tetragonal Nb2ZrGeO8 (I-42m) / GGA-PBEsol / volume per atom: 10.4 Å³ per atom
rhombohedral Pb3MgSe4 (R-3m) / PET-OMAD-S (machine-learned potential) / volume per atom: 26.3 Å³ per atom
rhombohedral Zn5STe4 (R-3m) / r²SCAN / volume per atom: 22.0 Å³ per atom
triclinic Ba2MnNiAs2N (P1), 120° magnetic spiral / GGA-PBEsol / volume per atom: 20.3 Å³ per atom
Ba3SrPb2O8 (Amm2) / HSE / volume per atom: 17.2 Å³ per atom
orthorhombic PdCu (Pnma) / PET-OMat-S (machine-learned potential) / volume per atom: 13.7 Å³ per atom; vs measured: PdCu (Pm-3m): volume = 13.34 Å³/atom (diffraction)
tetragonal Co3AgAl3 (I4mm) / GGA-PBEsol / volume per atom: 13.1 Å³ per atom
orthorhombic TaSe5 (Cmcm), (100) in-plane biaxial strain of +1% / HSE06+D3(BJ) / volume per atom: 23.4 Å³ per atom
tetragonal CdAt2 (I-42d) / GGA-PBEsol / volume per atom: 42.9 Å³ per atom
orthorhombic TiAg6Al5 (Cmmm) / GGA-PBEsol / volume per atom: 16.2 Å³ per atom
orthorhombic AgCu4CoSn2 (Pmm2), (010) in-plane biaxial strain of +1% / SevenNet-l3i5 (machine-learned potential) / volume per atom: 15.0 Å³ per atom
hexagonal Al2SnN (P6_3/mmc) / GGA-PBEsol / volume per atom: 15.1 Å³ per atom
CaMg2BN3 (I4/mmm) / GGA-PBEsol / volume per atom: 12.0 Å³ per atom
AgIn8 (I4/mmm), at 2 GPa / GGA-PBEsol / volume per atom: 23.3 Å³ per atom
Ba6SnO8 (Fm-3m) / SevenNet-l3i5 (machine-learned potential) / volume per atom: 21.7 Å³ per atom
monoclinic LuIn2BiTe4 (P2/m) / r²SCAN / volume per atom: 33.8 Å³ per atom
orthorhombic Pt5Zn3 (Cmmm) / r²SCAN / volume per atom: 14.6 Å³ per atom
monoclinic TiWNiAl5 (P2) / PET-OMat-S (machine-learned potential) / volume per atom: 14.8 Å³ per atom
ZnS (P3m1) / SevenNet-0 (machine-learned potential) / volume per atom: 20.3 Å³ per atom; vs measured: ZnS (P63mc): volume = 19.81 Å³/atom (diffraction)
trigonal CaV2O6 (P-31m) / HSE / volume per atom: 11.8 Å³ per atom
orthorhombic YNi2Zn (Pmma) / r²SCAN / volume per atom: 15.9 Å³ per atom
trigonal Ga4AlBAs6 (P3m1), (11-20) in-plane biaxial strain of -1% / GGA-PBEsol / volume per atom: 21.2 Å³ per atom
triclinic SeO2 (P1) / rev-vdW-DF2 / volume per atom: 15.9 Å³ per atom; vs measured: SeO2 (P42/mbc): volume = 14.65 Å³/atom (173 K, diffraction)
orthorhombic HfTiO4 (Cmmm) / SevenNet-0 (machine-learned potential) / volume per atom: 11.7 Å³ per atom
rhombohedral InAl4P4Sb (R3m), (0001) in-plane biaxial strain of +3% / r²SCAN / volume per atom: 24.2 Å³ per atom
monoclinic CrAgTe4 (P2/m) / GGA-PBEsol / volume per atom: 26.1 Å³ per atom
monoclinic InSbP2O8 (C2/m) / r²SCAN / volume per atom: 14.8 Å³ per atom
monoclinic CrMn2I6 (C2/m), (001) in-plane biaxial strain of +0.5% / r²SCAN+rVV10 / volume per atom: 33.7 Å³ per atom
tetragonal Zr8Rh2FeNi (P42_12), (001) in-plane biaxial strain of -0.75% / r²SCAN / volume per atom: 19.1 Å³ per atom
rhombohedral HgTl4P4Te (R3m) / DFT-LDA / volume per atom: 28.1 Å³ per atom
rhombohedral CsHgN3O6 (R3), (0001) in-plane biaxial strain of -1.5% / HSE / volume per atom: 15.7 Å³ per atom
trigonal Zn4TaNbO9 (P3c1) / GGA-PBEsol / volume per atom: 10.9 Å³ per atom